First-principles data

According to GGA-PBEsol, Th2SnPo (space group R3m) has a logarithmic mean energy of the phonons that couple of 8.5 meV and a product of λ and the phonons' mean square energy of 18 meV².

At the r²SCAN+D4 level, mercury(I) molybdate (space group I222) shows a volume of 18.1 Å³ per atom.

At the r2SCAN meta-GGA level, LiCa2AgP2 (space group Pnma) shows a density of 3.54 g/cm³, an energy above competing phases of 30 meV/atom and a cohesive energy of 3.57 eV/atom.

At the derived from perturbation theory for the dielectric response (r²SCAN) level, Tl2CdSiTe4 (space group I-42m) shows a largest principal refractive index of 3.30 and a mean Born charge of Tl of 2.47 e.

At the r2SCAN meta-GGA level, ScTi4C2N3 (space group R-3m) shows a density of 4.99 g/cm³, a cohesive energy of 6.87 eV/atom and a states at Fermi level of 0.254 per eV per atom.

At the r2SCAN meta-GGA level, rhombohedral calcium monouranate shows a density of 7.44 g/cm³, an energy above competing phases of -122 meV/atom and a cohesive energy of 6.63 eV/atom. In experiments on CaUO4 (R-3m), the density is 7.45 g/cm³.

At the r2SCAN meta-GGA level, Ta4NiBeH2 (space group I422) shows a density of 13.77 g/cm³, a cohesive energy of 5.86 eV/atom and a states at Fermi level of 0.489 per eV per atom.

According to at 0 K, r²SCAN, Ba2ZrSi2O8 (space group P4bm) has a largest clamped Pockels coefficient r of 9.00 pm/V, a clamped n³r in the best direction of 49.2 pm/V and a largest clamped n³r over the permittivity along the field of 2.25 pm/V.

According to r²SCAN+rVV10, InGa2Se3 (space group C2/m) has a density of 5.14 g/cm³, an energy above competing phases of 16 meV/atom and a cohesive energy of 3.46 eV/atom.

According to r²SCAN+D4, 2H-MoSe2 (space group P63/mmc) has a holes' least distance to the next band, among the states near their edge of 0.29 eV, a hole mass in the lightest direction of 0.91 mₑ, a hole mass in the heaviest direction of 1.34 mₑ, a holes' distance to the next band at their edge of 0.70 eV and a mean hole mass within the layers of 1.34 mₑ. In the lab, MoSe2 (P63/mmc) shows a hole mass of 0.6 m_e (monolayer, 80 K, micro-ARPES).

At the HSE06, on the structure from r²SCAN, of the electrons alone, at long wavelengths level, SrLu2Al2O7 (space group Ima2) shows a refractive index in HSE06 of 1.739 and a birefringence in HSE06 of 0.010.

At the r²SCAN+rVV10 level, ThSiTe (space group P4/nmm) shows a volume of 26.8 Å³ per atom.

At the isotropic Eliashberg theory in r²SCAN level, Ra3Sr (space group Pm-3m) shows a superconducting temperature by isotropic Eliashberg theory in r2SCAN of 0.0 K.

According to r2SCAN meta-GGA, BaInSn4 (space group P6/mmm) has a width of the hyperbolic range of photon energy of 0.00 eV, a chroma C* of 0.00, a lightness L* of 87, a redness a* of 0.00, a yellowness b* of 0.00 and a least plasma energy over polarisations of 3.87 eV.

According to r²SCAN+rVV10, K3OI (space group Pm-3m) has a density of 2.99 g/cm³, an energy above competing phases of -4 meV/atom and a cohesive energy of 2.85 eV/atom.

According to r²SCAN+rVV10, Li2MgSnTe4 (space group P2/m) has a magnetic moment of 0.00 μB per atom.

According to r²SCAN, of the electrons alone, at long wavelengths, γ-zinc(II) chloride has a birefringence of 0.072 and a refractive index of 1.729. Experimentally, ZnCl2 (α, I-42d) has a refractive index of 1.713 (at 589 nm, higher of two principal indices).

According to r²SCAN+rVV10, Rb3Ca2Cl7 (space group I4/mmm) has a magnetic moment of 0.00 μB per atom.

At the an optimally tuned hybrid (PBE-based) level, magnesium wolframate (space group C2/m) shows a tuned share of exact exchange at short range of 25.8 % and a spread of the Wannier function that it's tuned on of 1.06 Å².

According to r2SCAN meta-GGA, NbVO5 (space group P4/n) has a calculated least direct gap of 2.30 eV.

According to G0W0 with spin-orbit coupling, NaSb3O4I2 (space group Amm2) has a calculated band gap of 2.39 eV.

At the r²SCAN+rVV10 level, LiZnSiPN4 (space group I-4) shows an energy above competing phases of 0 meV/atom.

At the DFT-LDA level, NaTlI2 (space group I4/mcm) shows a calculated band gap of 1.42 eV.

At the r²SCAN+rVV10 level, MoSe2O7 (space group P1) shows a lowest optical vibration of 86 cm⁻¹, a highest vibration at Γ, with the longitudinal shift of 1015 cm⁻¹, a total width of the hyperbolic ranges of 576 cm⁻¹ and a lowest polar vibration of 86 cm⁻¹.